Simulation summary

RbTiSn2Cl8 in P-1 | HSE06 | calculated least direct gap: 2.78 eV | calculated band gap with spin-orbit coupling: 2.75 eV
lanthanum nickel aluminum sulfide (La₃NiAlS₇) in P6₃ | HSE06 | calculated least direct gap: 3.08 eV
rubidium platinum tungsten oxide (RbPtWO₆) in Imma | HSE06 | calculated least direct gap: 0.18 eV
thallium cerium manganese selenide (Tl₂Ce₂MnSe₆) in C2/m | HSE06 | calculated least direct gap: 1.21 eV | calculated band gap with spin-orbit coupling: 1.10 eV
strontium palladium rhodium oxide (Sr₂PdRhO₆) in C2/m | r2SCAN | calculated least direct gap: 0.36 eV
thallium strontium vanadium sulfide (TlSrVS₄) in P2₁/m | HSE06 | calculated least direct gap: 2.39 eV | calculated band gap with spin-orbit coupling: 2.35 eV | calculated least direct gap with spin-orbit coupling: 2.38 eV
C₁₈H₂₀Cd₂N₁₀O₁₂ in P-1 | HSE06 | calculated least direct gap: 4.16 eV | calculated band gap with spin-orbit coupling: 4.13 eV
YSiF7 in P21 | HSE06 | calculated least direct gap: 10.20 eV | calculated band gap with spin-orbit coupling: 10.17 eV
BaCaPBr in R3m | r2SCAN+rVV10 | calculated least direct gap: 1.71 eV
K₄PdAs₂S₈ in P-1 | HSE06 | calculated least direct gap: 2.74 eV | calculated band gap with spin-orbit coupling: 2.74 eV
rubidium manganese vanadium iodide (RbMnVI₆) in C2 | HSE06 | calculated least direct gap: 1.74 eV | calculated band gap with spin-orbit coupling: 1.45 eV
C₂₄H₂₄CoN₆O₄ in P-1 | HSE06 | calculated least direct gap: 3.80 eV
Rb2BiPuO6 in Fm-3m | HSE06 | calculated least direct gap: 2.27 eV
C₁₆H₃₂CoN₆O₁₄ in P-1 | HSE06 | calculated least direct gap: 3.97 eV
BaSrNBr in R3m | HSE06 | calculated least direct gap: 2.76 eV | calculated band gap with spin-orbit coupling: 2.69 eV
CaPt(PO4)2 in P-3 | HSE06 | calculated least direct gap: 4.45 eV | calculated band gap with spin-orbit coupling: 4.31 eV | calculated least direct gap with spin-orbit coupling: 4.41 eV
C₁₂H₁₀Li₂N₄O₁₀ in P2₁/m | HSE06 | calculated least direct gap: 4.05 eV | calculated band gap with spin-orbit coupling: 3.93 eV
C₆H₁₈B₁₀O₂ in P-1 | r2SCAN+rVV10 | calculated least direct gap: 5.44 eV
C12H10N2NiO4 in C2/c | HSE06 | calculated least direct gap: 4.19 eV
gadolinium indium sulfide (Gd₃InS₆) in Pnnm | r2SCAN | calculated least direct gap: 1.38 eV
cesium thallium indium chloride (Cs₂TlInCl₄) in P2/m | HSE06 | calculated least direct gap: 3.76 eV | calculated band gap with spin-orbit coupling: 3.48 eV | calculated least direct gap with spin-orbit coupling: 3.66 eV
cristobalite-like GeSe₂ in I-42d | HSE06 | calculated least direct gap: 2.71 eV | calculated band gap with spin-orbit coupling: 2.30 eV; vs experiment: GeSe2 (P21/c): band gap = 2.5 eV (crystalline); GeSe2 (amorphous): optical gap = 2.24 eV (298 K, approximate)
rhombohedral K₂Sn₂O₃ in R-3m | HSE06 | calculated least direct gap: 1.73 eV | calculated band gap with spin-orbit coupling: 1.63 eV | calculated least direct gap with spin-orbit coupling: 1.63 eV
barium indium oxide (Ba₂In₂O₅) in C2/m | HSE06 | calculated least direct gap: 3.28 eV | calculated band gap with spin-orbit coupling: 3.17 eV; vs experiment: Ba2In2O5 (Ima2): optical gap = 2.94 eV (at an unstated temperature, by diffuse reflectance spectroscopy, on a polycrystal)